## HfO6Sr2Zr in Fm-3m
HSE06@PBE results
theoretical band gap: 5.39 eV

## Pb3Sn in R3m
SevenNet-l3i5 (machine-learned potential) results
elastic constant C11: 25.06 GPa
elastic constant C12: 28.04 GPa
elastic constant C13: 30.32 GPa
elastic constant C33: 41.99 GPa
elastic constant C44: 3.69 GPa

## Br12Cs4GeSn in R-3m, strained +1.12% in shear between [1-100] and [0001]
DFT (PBEsol) results
remark: doubtful
hole mass (harmonic mean over directions): 1.235 m_e

## NiO3Zn2 in P-3m1, ε_biax = -3% in the (0001) plane
DFT (PBE) results
lattice constant a: 2.948 Å
lattice constant c: 7.616 Å
density: 6.878 g/cm³
mean distance to the nearest neighbour: 2.118 Å
shortest distance from Zn to its first shell of neighbours: 2.132 Å
longest distance from Zn to its first shell of neighbours: 2.134 Å

## Bi6Se5Te in P3m1, ε_biax = +1% in the (0001) plane
GFN1-xTB (tight binding) results
energy relative to the unstrained cell: 1.147 meV/atom
mean in-plane stress, positive in tension: 0.668 GPa

## zircon-type hafnium orthosilicate
DFT (PBEsol) results
density: 6.953 g/cm³
mean distance to the nearest neighbour: 1.711 Å
lattice constant a: 6.582 Å
lattice constant c: 5.966 Å
mean distance from the Hf site to its 8 nearest neighbours: 2.184 Å
measured: density = 7 g/cm³ (tetragonal, 298 K), a = 6.572, c = 5.963 Å (hafnon (zircon type), synthetic)

## Cd3Se4Zn in P21, uniaxial [001] strain of +1.5%
Stillinger-Weber (force field) results
volume: 26.6 Å³/atom

## S2Sb2Te in I4/mmm, at a pressure of 3 GPa
r2SCAN meta-GGA results
lattice constant a: 4.441 Å
lattice constant c: 12.35 Å
density: 5.934 g/cm³
mean distance to the nearest neighbour: 2.820 Å
shortest distance from Te to its first shell of neighbours: 3.556 Å
longest distance from Te to its first shell of neighbours: 3.803 Å

## Si3Sn in P-3m1
revPBE results
volume: 24.4 Å³/atom

## 2H-tungsten diselenide, at a pressure of 6 GPa
GFN1-xTB (tight binding) results
volume: 17.3 Å³/atom
measured: WSe2 (P63/mmc) at ambient pressure: volume = 20.15 Å³/atom (diffraction)

## HfN6Nb3Ti2 in C2/m, uniaxial [001] strain of -1%
SevenNet-0 (machine-learned potential) results
energy relative to the unstrained cell: 0.659 meV/atom
uniaxial stress, positive in tension: -1.871 GPa

## NbSe8W3 in P-6m2
PET-OMat-S (machine-learned potential) results
remark: doubtful: it includes the strain energy of another functional's geometry
formation energy: -0.59 eV/atom